When a neutral vacant Ga site (VGa) (site 1 of 4) in rhombohedral InGa4NAs4 in R3m, no. 160 (40-atom cell) is calculated with DFT-HSE06 (remark: doubtful), the net spin magnetisation per cell is 0.500 μ_B and the maximum site-projected spin moment is 0.093 μ_B.
When a neutral vacant Se site (VSe) (site 3 of 3) in orthorhombic Zn7SSe6 in Imm2, no. 44 (28-atom cell) is calculated with DFT-r2SCAN, the mean outward displacement of first-shell atoms from the defect site is -0.315 Å and the maximum host-atom displacement Δr_max is 0.675 Å.
When a sheet of Sn3CuO4 in Amm2 (1 layer) is calculated with r²SCAN+rVV10, the density of states within about 0.2 eV of the Fermi energy is 0.091 states/eV per atom.
We ran DFT-HSE06 on AgCu3V4O12 in Im-3 (remark: doubtful: a missing or small moment may come from starting with too little spin, or none) and found that its density of states within about 0.4 eV of the Fermi energy is 0.201 states/eV per atom.
We ran DFT-HSE06 on a (100)-oriented surface of tetragonal BaPdInSn2 in I4mm, no. 107 (4.8 Å film) (remark: doubtful: it includes the strain energy of another functional's geometry) and found that its surface energy σ is 0.66 J m-2.
We ran HISS on the (101) surface of La5In3 in I4/mcm (5.5 Å film) and found that its calculated band gap is 0.00 eV.
We ran r²SCAN+SOC on a neutral B interstitial (B_i) in hexagonal TaSnSe2 in P6_3/mmc, no. 194 (32-atom cell, from the pure elements) (remark: doubtful: it includes the strain energy of another functional's geometry) and found that its formation enthalpy is 2.35 eV.
We ran DFT-r2SCAN on Ag2AlTeSe4 in P1 and found that its unit-cell parameter a is 5.880 Å, its unit-cell parameter b is 6.470 Å and its lattice parameter c is 6.734 Å.
When a (100)-oriented surface of tetragonal BaMgPtGe2 in I-4m2, no. 119 (4.4 Å film) is calculated with HSE03 (remark: doubtful: it includes the strain energy of another functional's geometry), the surface energy σ is 0.68 J m-2.
When Sr3YZn4 in P4/mmm is calculated with PET-MAD-S 1.6 (machine-learned potential), the lowest ω_opt(Γ) (< 0 if imaginary) is 44.41 cm^-1.
When a (100)-oriented surface of tetragonal Cs2CuBrCl6 in I4/mmm, no. 139 (15.0 Å film) is calculated with DFT (LDA), the electron affinity (EA) is 6.21 eV.
We ran DFT-PBEsol on a neutral In-on-Pd antisite (14-fold site) in CaPd4In2Sn in R-3m (32-atom cell) and found that its density of states within about 0.4 eV of the Fermi energy is 0.363 states/eV per atom.
When CaPtCuGa2 in P4/nmm is calculated with DFT-PBEsol (remark: without LO-TO splitting), the highest-frequency Γ mode without LO–TO splitting is 226 cm^-1.
We ran DFT-r2SCAN on an atomically thin sheet of InSbGeTe4 and found that its unit-cell parameter a is 4.266 Å and its thickness d from the bottommost to the topmost atom is 10.58 Å.
When EuH2 (Pnma) is measured, the band gap is 1.85 eV (optical absorption). We ran DFT-HSE06 on EuH2 in Pnma and found that its calculated band gap is 1.49 eV.
We ran DFT-r2SCAN on monoclinic Hf2CoNiSi2Ge2 in Pm, no. 6 and found that its unit-cell parameter a is 5.535 Å, its unit-cell parameter b is 3.784 Å, its lattice parameter c is 6.232 Å, its mass density is 9.517 g cm⁻³, its mean NN distance is 2.423 Å and its average distance from Si to its 3 nearest neighbors is 2.301 Å.
We ran SCAN+rVV10 on Ga substituting for Si in GeSiC in I-4m2 (1 in 10) and found that its density of states within about 0.4 eV of the Fermi energy is 0.103 states/eV per atom.
When a neutral Ti vacancy (next to 10 Al and 2 Ti) in Ti3TaPt2Al6 in Imm2 (24-atom cell) is calculated with DFT-r2SCAN (remark: doubtful: the average over energy may be far from the value at the Fermi level itself, and can even change the other way), the density of states within about 0.4 eV of the Fermi energy is 0.639 states/eV per atom.
When orthorhombic Ca3Zn11 in Immm, no. 71 is calculated with DFT-HSE06, the formation energy from the elements is -0.22 eV/atom.
When the (001) surface of Rh4InSe8 in F-43m (10.5 Å film) is calculated with DFT (LDA), the WF is 5.47 eV.
When neutral Ca on the Pt site (CaPt) (4-fold site) in tetragonal Ca2RhPt3Si4 in P-4m2, no. 115 (40-atom cell) is calculated with DFT-PBEsol, the density of states within about 0.4 eV of the Fermi energy is 0.426 states/eV per atom.
When a Co dopant on an Ir site (CoIr) in D019 WIr3 in P6_3/mmc, no. 194 (1 in 18) is calculated with DFT-HSE06, the energy of substitution is 1.40 eV.
When a Fe dopant on a Co site (FeCo) in orthorhombic Hf2CoGe2 in Cmmm, no. 65 (1 in 6) is calculated with PET-OMat-S (machine-learned potential) (remark: doubtful: it relaxed to a cell whose proportions differ from the given one's by over 8%), the energy of substitution is 0.20 eV.
We ran WC on a (11-20)-oriented surface of trigonal InGaNAs in P3m1, no. 156 (3.8 Å film) and found that its electron affinity (EA) is 3.40 eV.